{"formula": "Hf3NbO8", "sg": "P-4m2", "case": "+1% biaxial strain in the (001) plane", "xc": "GGA-PBE", "mean in-plane stress, positive in tension [GPa]": 5.417}
{"formula": "Rb2CsScF6", "sg": "I4/m", "case": "+2.4% biaxial strain in the (110) plane, other dimensions held", "xc": "LDA", "computed smallest direct gap [eV]": 5.746}
{"formula": "Hf3ZrO8", "sg": "P-42m, tetragonal", "case": "-3.6% biaxial strain in the (001) plane", "xc": "r²SCAN", "volume [Å³ per atom]": 10.4}
{"formula": "Mo2ZrN3", "sg": "P63/mmc", "xc": "PET-MAD-S 1.6 (machine-learned potential)", "shear modulus (Hill average) [GPa]": 140.6, "Young's modulus (Hill average) [GPa]": 356.8, "energy relative to the P-3m1 order [meV/atom]": 1.729}
{"formula": "Sm2Co14Ga3B2", "sg": "C2/m", "xc": "GGA-PBE", "volume [Å³ per atom]": 12.6}
{"formula": "ZrNb3Mo2C3", "sg": "P3m1", "xc": "r²SCAN", "density [g/cm³]": 7.917, "mean distance to the nearest neighbour [Å]": 2.176, "lattice constant a [Å]": 3.132, "lattice constant c [Å]": 14.77, "mean distance from the Zr site to its 3 nearest neighbours [Å]": 2.277}
{"formula": "AlMoCo6", "sg": "P-6m2, hexagonal", "case": "-1.6% biaxial strain in the (11-20) plane", "xc": "SevenNet-l3i5 (machine-learned potential)", "volume [Å³ per atom]": 11.3}
{"formula": "MnRhNiGe", "sg": "F-43m", "xc": "GGA-PBE", "formation energy [eV per atom]": -0.26}
{"formula": "SiSe2", "sg": "P3_121, trigonal", "xc": "GGA-PBE", "volume [Å³ per atom]": 26.5, "lab value": "SiSe2 (Ibam): volume 28.28 Å³/atom (diffraction)"}
{"formula": "YSc2N3", "sg": "P4/mmm, tetragonal", "xc": "GGA-PBEsol", "formation energy [eV per atom]": -1.94}
{"formula": "TaNb3Sb4", "sg": "Fdd2, orthorhombic", "xc": "GGA-PBE", "formation energy [eV per atom]": -0.11}
{"formula": "MnFe3", "sg": "C2/m, monoclinic", "case": "+2% biaxial strain in the (001) plane", "xc": "PET-OMat-S (machine-learned potential)", "energy relative to the unstrained cell [meV/atom]": 3.978, "mean in-plane stress, positive in tension [GPa]": 2.778}
{"formula": "Hf2ZrTiO8", "sg": "I-42m, tetragonal", "case": "+1% uniaxial strain along [110]", "xc": "r²SCAN", "remark": "doubtful", "mean electron effective mass [electron masses]": 2.62}
{"formula": "Sc3Si6N11", "sg": "P4bm, tetragonal", "xc": "PET-OMAD-S (machine-learned potential)", "volume [Å³ per atom]": 11.3}
{"formula": "Ba2ZrTiO6", "sg": "P4mm", "case": "started as Cm", "xc": "GW (G0W0 from PBE)", "computed smallest direct gap [eV]": 3.968}
{"formula": "hexagonal GaN", "xc": "GW (G0W0 from PBE)", "computed band gap [eV]": 2.60, "lab value": "band gap 3.4 eV (hexagonal)"}
{"formula": "NbW2CN2", "sg": "P-6m2, hexagonal", "xc": "AM05", "formation energy [eV per atom]": -0.79}
{"formula": "SnGeS2Se2", "sg": "Pm, monoclinic", "case": "+1.6% uniaxial strain along [001]", "xc": "LDA", "lowest optical phonon at the zone centre (negative if imaginary) [cm⁻¹]": 75.67}
{"formula": "stannite Cu2ZnGeS4", "sg": "I-42m, tetragonal", "xc": "r²SCAN", "bulk modulus [GPa]": 83}
{"formula": "Li2TaNbSe6", "sg": "P4/m, tetragonal", "xc": "GGA-PBEsol", "density [g/cm³]": 5.664, "mean distance to the nearest neighbour [Å]": 2.591, "lattice constant a [Å]": 6.678, "lattice constant c [Å]": 5.005, "mean distance from the Se site to its 2 nearest neighbours [Å]": 2.530}
{"formula": "La2Ni2GaAs", "sg": "Imm2, orthorhombic", "case": "+1.5% biaxial strain in the (001) plane", "xc": "SevenNet-0 (machine-learned potential)", "energy relative to the unstrained cell [meV/atom]": 1.900, "mean in-plane stress, positive in tension [GPa]": 0.958}
{"formula": "SbInSe2Te", "sg": "R3m", "xc": "PBE+D3(BJ)", "lattice constant a [Å]": 4.119, "lattice constant c [Å]": 28.04, "density [g/cm³]": 6.316, "mean distance to the nearest neighbour [Å]": 2.854}
{"formula": "Sr2TiSnO6", "sg": "P4/mmm, tetragonal", "case": "on the lattice of Ba2TiSnO6", "xc": "LAK", "remark": "doubtful", "mean electron effective mass [electron masses]": 0.77}
{"formula": "Na3P", "sg": "Fm-3m, cubic", "xc": "GGA-PBEsol", "volume [Å³ per atom]": 20.8, "lab value": "Na3P (P63/mmc): volume 23.32 Å³/atom (165 K, diffraction)"}
{"formula": "NaAgH2O2", "sg": "Pm, monoclinic", "xc": "SevenNet-l3i5 (machine-learned potential)", "remark": "without LO-TO splitting", "highest zone-center phonon frequency [cm⁻¹]": 3692}
{"formula": "ScAlO3", "sg": "R32, rhombohedral", "case": "+2% uniaxial strain along [0001], other dimensions held", "xc": "rigid-ion Morse (force field)", "energy relative to the unstrained cell [meV/atom]": 4.620, "uniaxial stress, positive in tension [GPa]": 7.273}
{"formula": "CdZnTe2", "sg": "R3m, rhombohedral", "case": "+2% biaxial strain in the (0001) plane, other dimensions held", "xc": "GLLB-SC", "hole mass (harmonic mean over directions) [m_e]": 0.225}
{"formula": "Ba2Ca3Fe3Al6", "sg": "R3m, rhombohedral", "xc": "GGA-PBE", "net magnetic moment [μB per atom]": 0.37}
{"formula": "Tl2Y2S3O", "sg": "Pm, monoclinic", "xc": "MACE-MPA-0 (machine-learned potential)", "remark": "without LO-TO splitting", "highest zone-center phonon frequency [cm⁻¹]": 416}
{"formula": "Cu3Au-type Pt3Zn", "case": "on the lattice of Pt3Ag", "xc": "SCAN", "density of states within about 0.2 eV of the Fermi level [states/eV per atom]": 0.782}
{"formula": "H2CdO2", "case": "2D form, +1% biaxial strain in its plane", "xc": "r²SCAN", "computed smallest direct gap [eV]": 2.897}
{"formula": "LiZnNbO4", "sg": "P4122", "case": "-0.8% uniaxial strain along [001]", "xc": "GGA-PBEsol", "mean transverse strain [%]": 0.305}